When ZnPd₈ in No. 139 is calculated with PBEsol, the average volume per atom is 14 Å³ per atom.
When ZnO in No. 108 is calculated with CHGNet 0.3.0 (machine-learned potential), the average volume per atom is 14 Å³ per atom. When ZnO (P63mc) is measured, the volume is 11.90 Å³/atom (298 K, diffraction).
We ran r²SCANh on ZnMg₂O₃ in No. 131 and found that its average volume per atom is 14 Å³ per atom.
We ran PET-MAD-S 1.6 (machine-learned potential) on Al₆PAs₅ in No. 115 and found that its average volume per atom is 23 Å³ per atom.
We ran TM on TaTlLiKSe₄ in No. 23 and found that its average volume per atom is 27 Å³ per atom.
When Tl₂PBi in No. 122 is calculated with LDA, the average volume per atom is 32 Å³ per atom.
We ran r2SCAN on RbCsSc2Te4 in P-6m2 and found that its average volume per atom is 35 Å³ per atom.
When Cr3Si-type Mo₃Si is calculated with HSE06, the average volume per atom is 14 Å³ per atom. Experiment gives it a volume of 14.58 Å³/atom (diffraction).
We ran r2SCAN on HfGe2 in Cmcm (-1% uniaxial strain along [001]) and found that its average volume per atom is 18 Å³ per atom. As measured, unstrained HfGe2 (Cmcm) has a volume of 18.03 Å³/atom (diffraction).
When PtNa₂Se₂ in No. 36 is calculated with PBEsol, the average volume per atom is 22 Å³ per atom.
When La₄Si₃GeO₁₄ in No. 6 is calculated with MACE-MPA-0 (machine-learned potential), the average volume per atom is 15 Å³ per atom.
We ran LDA on Zn₂MgBeS₄ in No. 111 and found that its average volume per atom is 18 Å³ per atom.
We ran PET-OMat-S (machine-learned potential) on InGaN2 in P-4m2 (at 5 GPa) and found that its average volume per atom is 13 Å³ per atom.
We ran r²SCAN+D3(BJ) on LuSeF in No. 187 and found that its average volume per atom is 17 Å³ per atom.
When cubic WC is calculated with r2SCAN, the average volume per atom is 10 Å³ per atom. Experimentally, WC (P-6m2) has a volume of 10.38 Å³/atom (300 K, diffraction).
When Ta₂RbNaS₄ in No. 164 is calculated with PET-MAD-S 1.6 (machine-learned potential), the average volume per atom is 19 Å³ per atom.
When KCdCl2Br in P4/mmm is calculated with MS2, the average volume per atom is 29 Å³ per atom.
When TiMnIr8 in P4/m is calculated with PET-OMat-S (machine-learned potential), the average volume per atom is 14 Å³ per atom.
When Mo₂VNb in No. 44 is calculated with HSE06, the average volume per atom is 15 Å³ per atom.
We ran PET-OMAD-S (machine-learned potential) on InGa₃PBi₃ in No. 156 and found that its average volume per atom is 30 Å³ per atom.
We ran rVV10 on ScI₃ in No. 148 (+3% biaxial strain in the (0001) plane) and found that its average volume per atom is 40 Å³ per atom.
We ran rVV10 on CrCo₂S₄ in No. 111 and found that its average volume per atom is 19 Å³ per atom.
When CsPH₂ in No. 44 is calculated with PBEsol, the average volume per atom is 25 Å³ per atom.
We ran HSE06 on AgCNS in Pnnm and found that its average volume per atom is 22 Å³ per atom. In experiments on it, the volume is 20.16 Å³/atom (diffraction).
We ran r2SCAN on CuLa₂Si in No. 38 and found that its average volume per atom is 25 Å³ per atom.
When InSb in Cmcm (+2.4% biaxial strain in the (010) plane) is calculated with PBEsol (remark: doubtful: it relaxed to a cell whose proportions differ from the given one's by over 8%), the average volume per atom is 28 Å³ per atom. In experiments on unstrained InSb (F-43m), the volume is 33.85 Å³/atom (diffraction).
When HfTiGa2 in P4/mmm is calculated with optB88-vdW, the average volume per atom is 17 Å³ per atom.
When TaF4 in I4/mmm is calculated with vdW-DF3-opt1, the average volume per atom is 13 Å³ per atom.
We ran LDA on Cu2ZnGeTe4 in I-4 (+2% uniaxial strain along [100]) and found that its average volume per atom is 26 Å³ per atom.
When MoAl2 in P2/m is calculated with PBEsol, the average volume per atom is 15 Å³ per atom.
When SnPbBi₂O₆ in No. 148 is calculated with PBEsol, the average volume per atom is 16 Å³ per atom.
We ran PBEsol on CdAg₂GeS₄ in No. 121 and found that its average volume per atom is 22 Å³ per atom.